crystal  symmetry  case  functional  remark  result  lab value
WLa6O12  R-3, no. 148  -  HSE  -  calculated Eg (direct) 4.62 eV  -
Au2GeP3  Pc  -  r²SCAN  -  formation energy -0.13 eV per atom  -
Hg2Al2Te5  C2  -  r2SCAN+rVV10  -  calculated Eg (direct) 1.41 eV  -
Cu4Ni3CoV4  P-1, no. 2  -  r²SCAN  -  bulk modulus B0 178 GPa  -
CsCu3O4  Cmmm  -  r²SCAN  -  crystal density 4.42 g/cc; E_hull (compound itself excluded from the hull) 63 meV atom⁻¹; cohesive energy of the solid 3.86 eV per atom; density of states at the Fermi level 0.03 per eV per atom  -
Ga18PdLa6Ca5O6S36  P1, no. 1  -  HSE  -  V/N 22.0 Å³/atom  -
ilmenite-type magnesium metastannate  -  -  HSE06+D3  -  formation energy -2.25 eV per atom  -
Cr2Al3SiC  Fd-3m  -  GGA-PBEsol  -  net magnetization 0.00 μ_B/atom  -
Ruddlesden-Popper strontium orthotitanate  -  -  DD-r2SCANH with spin-orbit coupling  -  calculated band gap 4.34 eV  optical gap 3.46 eV (from a Tauc plot for an indirect gap, at an unstated temperature, by diffuse reflectance, on a powder)
Ti3Hf3C2N3  P21/m, no. 11  dilute Cu impurity  r²SCAN  -  Cu solution energy E_sol 2.73 eV; E_sol(Cu) at the solubility limit 2.84 eV; volume change per Cu solute atom 10.2 Å³; heat of solution at saturation minus that from the element 0.11 eV  -
GaCuBa  P213, no. 198  -  r²SCAN  -  V/N 25.6 Å³/atom  -
MgLa7  Fm-3m, no. 225  -  r²SCAN  -  crystal density 5.91 g/cc; E_hull (compound itself excluded from the hull) 17 meV atom⁻¹; cohesive energy of the solid 3.68 eV per atom; density of states at the Fermi level 1.00 per eV per atom  -
Cu2Na4Te2S  Cmcm, no. 63  (110) facet  r²SCAN  -  E_vac − E_VBM 3.98 eV  -
BeFe4SbAs  P4/mbm, no. 127  -  r²SCAN  -  calculated band gap 0.00 eV  -
Hf3Te2  I4/mmm  (001) surface  r²SCAN  -  WF 4.04 eV  -
ZnMg2O3  C2/m, no. 12  -  r²SCAN  -  net magnetization 0.00 μ_B/atom  -
cesium graphite  P6/mmm, no. 191  -  r2SCAN+rVV10  -  crystal density 3.00 g/cc; E_hull (compound itself excluded from the hull) 5 meV atom⁻¹; cohesive energy of the solid 7.02 eV per atom; density of states at the Fermi level 0.21 per eV per atom  -
Ga3Ni2Sb  R3m, no. 160  -  r²SCAN  -  net magnetization 0.00 μ_B/atom  -
Hg5Pd3Y2Te2  Amm2, no. 38  -  r²SCAN  -  calculated band gap 0.00 eV  -
V5Te6  C2/m, no. 12  -  r2SCAN+rVV10  -  V/N 24.1 Å³/atom  -
Hf3HgBa16O24  P-1, no. 2  -  r2SCAN0  -  calculated band gap 2.58 eV  -
AlCa2LiAs2Se  P2/m, no. 10  -  r²SCAN  -  formation energy -1.41 eV per atom  -
Ti3Ba2O8  Cmmm, no. 65  -  r²SCAN  -  formation energy -3.34 eV per atom  -
MnSmSi2  Cmcm, no. 63  (131) facet  r²SCAN  -  WF 4.16 eV  -
TaNaTe2  P63/mmc, no. 194  -  r2SCAN+rVV10  -  calculated band gap 0.64 eV  -
Be4ZnSe5  P21, no. 4  (10-2) facet  r2SCAN+rVV10  -  surface formation energy 0.63 J/m²  -
BiMgCs  P63/mmc, no. 194  -  r2SCAN+rVV10  -  V/N 42.4 Å³/atom  -
SrMg11Ni24O36  Cmmm  -  r2SCAN+U  -  net magnetization 0.00 μ_B/atom  -
Os2TaHf3N  Fd-3m, no. 227  (110) facet  r²SCAN  -  surface formation energy 2.77 J/m²  -
Al2Ni3Si3  R-3m, no. 166  -  r²SCAN  -  net magnetization 0.00 μ_B/atom  -
GaNi4Si7  R3m, no. 160  -  r²SCAN  -  V/N 13.1 Å³/atom  -
chalcopyrite SnBeP2  -  (211) facet  r²SCAN  may be polar  surface formation energy 1.07 J/m²  -